- FeGaNi2 in P4/mmm, #123, at 5 GPa: PBEsol+DMFT highest long-lived on-site d-electron moment in the paramagnetic (PM) phase 2.028 Bohr magnetons, max. instantaneous d moment 2.398 Bohr magnetons
- Ga2Al2B3As7 in R3m, at 15 GPa: DFT (r2SCAN) relative change in volume ΔV/V_0 -12.03 %
- Fe2IrPd8 in C2/m, #12: MACE-MPA-0 (machine-learned potential) frequency of the lowest Γ-point optical mode (negative values denote imaginary frequencies) 92.39 cm^-1
- chalcopyrite AgAlS2, +2% biaxial strain in the (100) plane: B1WC theoretical E_g (direct) 2.980 eV [experimental value: unstrained AgAlS2 (chalcopyrite, I-42d): band gap = 3.13 eV]
- Al2Cu3Ti in P63/mmc, #194: DFT (PBEsol) elastic stiffness c33 234.0 GPa, elastic stiffness c44 56.86 GPa, Poisson's ratio ν_H in the Hill approximation 0.298, polycrystalline P-wave velocity 6.095 km s⁻¹, S-wave velocity of the polycrystalline material 3.272 km s⁻¹, Debye temperature derived from elastic moduli 458.5 K
- InNi2U2 in P4/mbm, #127, +2.4% biaxial strain in the (001) plane: TASK total magnetic moment per atom 0.87 μB per atom
- AuPd2Pt in P4/mmm, #123, +3% biaxial strain in the (001) plane: r2SCAN+SOC theoretical E_gap 0.00 eV
- Se4Sr5Te in I4/m, #87: PET-OMat-S (machine-learned potential) bulk modulus B 40 GPa
- In2Ni5Sc in I4/mmm, #139: DFT (r2SCAN) mass density 8.489 g cm⁻³, mean nearest-neighbour distance 2.601 Å, unit-cell parameter a 4.074 Å, unit-cell edge length c 13.39 Å, average nearest-neighbor distance at the 12-coordinate Ni site 2.712 Å
- C50H48N6S2 in P-1, #2: HSE06+D3(BJ) theoretical E_gap 1.28 eV
- FeGaPt2 in P4/mmm, #123: MS-PBEl (remark: doubtful: it includes the strain energy of another functional's geometry) enthalpy of formation -0.50 eV atom⁻¹
- Cr9Ir in C2/m, #12: PET-OMat-S (machine-learned potential) enthalpy of formation 0.01 eV atom⁻¹
- LaYTi2O6 in P4/mmm: DFT (r2SCAN) density of states N(E) averaged over approximately E_F ± 0.2 eV 0.411 states/eV per atom
- Ag2AuCu3Zn8 in Pm, #6: DFT (r2SCAN) (remark: doubtful: the cell's symmetry or starting geometry may have kept it from a lower structure) density of states N(E) averaged over approximately E_F ± 0.4 eV 0.232 states/eV per atom
- Se in C2221, -3% uniaxial strain along [010], other dimensions held: rev-vdW-DF2 theoretical E_gap 0.57 eV [experimental value: unstrained Se (hexagonal selenium, P3121): band gap = 1.8 eV (quoted experimental value)]
- Co2HfNiO6 in R3, #146, +0.8% biaxial strain in the (0001) plane: hybrid DFT (HSE06) electron effective mass m* 1.37 m_e
- AgCu6Ni in P2/m, #10, at 7.5 GPa: DFT (PBEsol) volume 11.4 Å3/atom
- Lu3Ga2Al2N7 in R3m: PET-OMat-S (machine-learned potential) frequency of the lowest Γ-point optical mode (negative values denote imaginary frequencies) -114.8 cm^-1
- Li3Sc4Zn in P4/mmm, #123: MACE-MPA-0 (machine-learned potential) volume 20.5 Å3/atom
- CoPt3Si4Sr2 in P-4m2, #115: WC total magnetic moment per atom 0.09 μB per atom
- Co10Ta5V in Immm, #71, -1.5% biaxial strain in the (001) plane: PBEsol+DMFT highest long-lived on-site d-electron moment in the paramagnetic (PM) phase 0.451 Bohr magnetons, max. instantaneous d moment 1.859 Bohr magnetons, quasiparticle mass renormalisation 1.411
- AsSbY2 in P-3m1, #164: SOGGA (remark: doubtful: it includes the strain energy of another functional's geometry) energy per atom referenced to the P63/mmc atomic arrangement 36.84 meV per atom
- BrCsO6Pd in P312, #149, +0.75% biaxial strain in the (11-20) plane: PBEsol+DMFT theoretical E_gap 2.58 eV
- HfPtVS6 in P312: DFT-LDA total magnetic moment per atom 0.11 μB per atom
- fct CoPt, spins parallel: SOGGA density of states N(E) averaged over approximately E_F ± 0.4 eV 1.172 states/eV per atom, spin polarisation of the electronic states near the Fermi level -52.02 %, highest spin magnetic moment among all atomic sites 1.812 Bohr magnetons [experimental value: CoPt (P4/mmm): ordered moment = 1.7 μB (for Co, on a powder)]
- CaFeSb2O6 in R3, on the lattice of CaFeBi2O6: DFT-LDA total magnetic moment per atom 0.40 μB per atom
- O2Sr in I4/mmm, #139, +1% uniaxial strain along [100]: DFT-LDA strain energy per atom 0.649 meV per atom, σ (uniaxial, tension positive) 1.568 GPa
- CoCu7 in Fm-3m, #225: PET-OMat-S (machine-learned potential) (remark: not the ground state) frequency of the lowest Γ-point optical mode (negative values denote imaginary frequencies) 118.2 cm^-1
- Bi2LuY in P4/mmm, #123: DFT-LDA volume 28.7 Å3/atom
- NiO6Ta2 in Cmmm, #65: PBEsol+SOC (remark: not the ground state) highest spin magnetic moment among all atomic sites 1.533 Bohr magnetons, max. abs. orbital moment on a single atom 0.168 Bohr magnetons [experimental value: NiO6Ta2 (tri-rutile, P42/mnm): ordered moment = 1.93 μB (for Ni, 2 K, neutron powder diffraction)]
- PbSnTe2 in P1, #1: hybrid DFT (HSE06) (remark: doubtful: it includes the strain energy of another functional's geometry) enthalpy of formation -0.33 eV atom⁻¹
- CrIr2 in Cm, #8: MACE-MPA-0 (machine-learned potential) shear modulus (VRH average) 177.9 GPa, isotropic Young's modulus in the Voigt–Reuss–Hill (VRH) scheme 444.7 GPa, Poisson's ratio ν_H in the Hill approximation 0.250, polycrystalline P-wave velocity 5.484 km s⁻¹, S-wave velocity of the polycrystalline material 3.167 km s⁻¹, Debye temperature derived from elastic moduli 438.3 K